## WMoS2Se2 (Cm), sheet, 1 layer
optB88-vdW results
remark: doubtful
electron effective mass: 0.49 m_e

## S6 Se1 Sn4 Te1 (Pm)
r2SCAN results
remark: doubtful: it includes the strain energy of another functional's geometry
energy of mixing from Sn2S3Se and Sn2S3Te in the Pm structure: 1.936 meV/atom

## Bi2 Ge1 Te4 (R-3m), V_Te⁰ defect (3-fold site), 28-atom cell
rVV10 results
mean outward shift of the defect site's first shell of neighbours: -0.179 Å
largest shift of a host atom: 0.421 Å

## Al1 In1 N3 Sc1 (P3m1)
PBE results
static dielectric constant: 37.2

## Mo1 Si1 (P2₁3), Ga_Si defect, 25% Ga
PBEsol results
remark: doubtful: the average over energy may be far from the value at the Fermi level itself, and can even change the other way
density of states within about 0.4 eV of the Fermi level: 0.584 states/eV per atom

## (001)-oriented α-NaHg surface, 10.7 Å film
r2SCAN results
remark: doubtful: it includes the strain energy of another functional's geometry
surface energy: 0.31 J/m2

## (110)-oriented L10 FeNi surface, 8.7 Å film
PBE results
density of states within about 0.2 eV of the Fermi level: 0.893 states/eV per atom
spin polarisation near the Fermi level: -61.89 %
largest spin moment on one atom: 2.951 μB

## In2 Sr1, (10-10)-oriented film, about 9 Å thick, with Hg for the outermost In
PBE results
calculated band gap: 0.00 eV

## (111)-oriented cuprite cuprous oxide surface, 4.9 Å film
AM05 results
calculated smallest direct gap: 0.879 eV
experiment: bulk Cu2O (cuprite, Pn-3m): band gap 2.17 eV

## Pb1 S1 Se1 Sn1, 2D sheet
LDA results
remark: doubtful
ionization potential: 4.80 eV

## Ni1 Pd1 Sn2 Zr2 (R3m), Pd_Zr⁰ defect (10-fold site), 24-atom cell, from the pure elements
MACE-MPA-0 (machine-learned potential) results
formation energy: 2.17 eV

## Ga3 Pt2, (0001)-oriented film, about 10 Å thick, with In for the outermost Ga
PBE results
work function: 3.56 eV